Cs2CdGe3Se8 (space group No. 19)
functional: r2SCAN-L
volume per atom: 33.0 Å³ per atom
measured: volume = 31.10 Å³/atom (293 K, diffraction)

Hf3Si2 (space group No. 127)
functional: B3LYP
volume per atom: 18.5 Å³ per atom

Pd2ZrSn (space group No. 225)
functional: rVV10
volume per atom: 18.7 Å³ per atom

CsYTe3O8 (space group No. 148)
functional: PBE0
volume per atom: 17.4 Å³ per atom
measured: volume = 17.48 Å³/atom (298 K, diffraction)

HoAu2 (space group I4/mmm)
functional: revPBE
volume per atom: 21.4 Å³ per atom
measured: volume = 20.15 Å³/atom (diffraction)

Magnéli phase tetravanadium heptoxide
functional: r2SCAN+D3
volume per atom: 9.9 Å³ per atom
measured: volume = 9.82 Å³/atom (diffraction)

Cs2AgF4 (space group Cmce)
functional: rVV10
volume per atom: 21.2 Å³ per atom
measured: Cs2AgF4 (I4/mmm): volume = 21.27 Å³/atom (diffraction)

ulexite (NaCaB5O6(OH)6·5H2O)
functional: LAK
volume per atom: 8.4 Å³ per atom
measured: volume = 8.61 Å³/atom (diffraction)